formula	space group	case	method	remark	result	experimental value
θ-TaN	P-6m2	-	r2SCAN+SOC	-	V/N 10.8 Å³/atom	volume = 10.78 Å³/atom (diffraction)
GaBAs2	P-4m2	-	DFT (PBEsol)	-	isotropic shear modulus μ (Hill approximation) 67.06 GPa; aggregate Young's modulus Y (VRH) 163.3 GPa; frequency of the highest optical mode at Γ in the computed cell 607.0 cm⁻¹; polycrystalline Poisson's ratio ν (Hill average) 0.217; longitudinal wave speed c_L in a polycrystal 5.884 km/s; shear sound speed (polycrystalline) 3.536 km/s	-
ScAgSe2	P-3m1	(0001)-plane biaxial strain: +0.75%	B3LYP	-	calculated bandgap 1.75 eV	-
ZrInN2	P4/mmm	-	DFT-LDA	-	density of states N(E) averaged over approximately E_F ± 0.4 eV 0.286 states/eV per atom	-
rock-salt strontium telluride	-	(110)-plane biaxial strain: -1.2%	DFT-LDA	-	calculated bandgap 1.67 eV	unstrained SrTe (Fm-3m): smallest direct gap = 3.6 eV (optical spectroscopy)
LiF	Fm-3m	-	DFT (PBEsol)	-	calculated bandgap 9.04 eV	band gap = 13.6 eV (direct, at zone centre)
HfTa2C3	I4/mmm	-	SevenNet-l3i5 (machine-learned potential)	-	V/N 11.7 Å³/atom	-
delafossite cuprous aluminate	R-3m	(0001)-plane biaxial strain: -1%	DFT-LDA	-	strain energy 2.257 meV per atom; mean in-plane stress σ_∥ (positive = tensile) -3.844 GPa	-
zinc(II) selenide	-	(001)-plane biaxial strain: -1%	DFT (PBE)	-	V/N 23.4 Å³/atom	unstrained ZnSe (F-43m): volume = 22.55 Å³/atom (diffraction)
ScPtSb	F-43m	on the lattice of ScNiSb	DFT-LDA	-	calculated bandgap 0.85 eV	-
gallium(III) nitride	-	uniaxially strained by -3% along [0001]	GFN1-xTB (tight binding)	-	V/N 12.7 Å³/atom	unstrained GaN (P63mc): volume = 11.52 Å³/atom (diffraction)
aluminum	-	uniaxially strained by -2% along [001]	r2SCAN meta-GGA	-	ρ_0λ within the basal plane 5.207 10⁻¹⁶ Ω m²; ρ_0λ along c 5.476 10⁻¹⁶ Ω m²; σ (uniaxial, tension positive) -2.535 GPa	-
W2IrAg	Pmm2	-	r2SCAN meta-GGA	-	minimum optical phonon frequency ω_min at the Γ point (imaginary modes negative) 81.63 cm⁻¹	-
CaZn5	P6/mmm	-	PET-OMat-S (machine-learned potential)	-	V/N 17.9 Å³/atom	-
β-brass (CuZn)	Pm-3m	-	DFT (PBEsol)	without LO-TO splitting	highest Γ-point phonon frequency 212 cm⁻¹	-
antifluorite magnesium germanide	-	under 3 GPa pressure	PET-OMAD-S (machine-learned potential)	-	longitudinal wave speed c_L in a polycrystal 5.763 km/s; shear sound speed (polycrystalline) 3.424 km/s; θ_D from elastic constants 413.8 K	Mg2Ge (Fm-3m) at ambient pressure: Debye temperature = 363 K (300 K)